Calculated properties

BN [P-6m2], +3% biaxial strain in the (0001) plane by GFN1-xTB (tight binding) => cell volume per atom 9.7 Å³ per atom [expt.: unstrained BN (F-43m): volume 5.91 Å³/atom (diffraction)]
TiHfCN [P4/mmm, no. 123] by PBEsol => cell volume per atom 10.8 Å³ per atom
Ag [Fm-3m, no. 225], (001) plane strained biaxially by -2% by PBE+D3(BJ) => cell volume per atom 16.7 Å³ per atom [expt.: unstrained Ag (Fm-3m): volume 17.05 Å³/atom (293 K, diffraction)]
bcc V, external pressure of 3 GPa by r2SCAN => cell volume per atom 13.3 Å³ per atom [expt.: V (Im-3m) at ambient pressure: volume 13.88 Å³/atom (diffraction)]
GaBAs2 [P-4m2, no. 115], (001) plane strained biaxially by -1% by PET-MAD-S 1.6 (machine-learned potential) => cell volume per atom 17.7 Å³ per atom
3R-CaSi2 by optB88-vdW => cell volume per atom 22.7 Å³ per atom [expt.: CaSi2 (P-3m1): volume 22.25 Å³/atom (diffraction)]
rock-salt MgS [Fm-3m], at 15 GPa by revTPSS => cell volume per atom 15.3 Å³ per atom [expt.: MgS (Fm-3m) at ambient pressure: volume 17.61 Å³/atom (diffraction)]
Ti [Fm-3m], at 4 GPa by LDA => cell volume per atom 15.6 Å³ per atom [expt.: Ti (P63/mmc) at ambient pressure: volume 17.64 Å³/atom (diffraction)]